Calculated properties

crystal & space group & case & theory & mean atomic volume [Å^3/atom] & experimental value \\
\hline
NiCN2 & R-3m & -1.5% biaxial strain in the (0001) plane & MACE-MPA-0 (machine-learned potential) & 9.4 & unstrained NiCN2 (P63/mmc): volume 9.98 Å³/atom (293 K, diffraction) \\
Cd5ZnS2Te4 & P3m1 & - & PET-OMAD-S (machine-learned potential) & 29.8 & - \\
PdNiGaAl & P4mm & - & HSE06 & 13.1 & - \\
Ga$_3$Al$_2$P$_3$Sb$_2$ & Imm2 & - & LDA & 22.8 & - \\
NbMo$_2$Al & Ama2 & - & PET-MAD-S 1.6 (machine-learned potential) & 15.9 & - \\
hexagonal close-packed Ru & - & +1.5% [11-20] uniaxial strain & HSE06 & 13.3 & unstrained Ru (P63/mmc): volume 13.57 Å³/atom (diffraction) \\
InAl$_2$NAs$_2$ & P3m1 & -1.5% biaxial strain parallel to (0001) & PBEsol & 19.6 & - \\
Cu$_2$CdSiSTe$_3$ & Cm & - & BEEF-vdW & 26.9 & - \\
CsTlAg$_2$Br$_3$Cl & P1 & - & LDA & 30.8 & - \\
ordered PbSe$_{0.8}$Te$_{0.2}$ & R3m & - & r2SCANh+SOC & 39.7 & - \\
tetragonal YNbO$_4$ & I4$_1$/a & - & PBEsol & 12.1 & YNbO4 (C2/c): volume 12.22 Å³/atom (diffraction) \\
MgCdSTe & R3m & -1% biaxial strain parallel to (0001) & PBEsol & 28.0 & - \\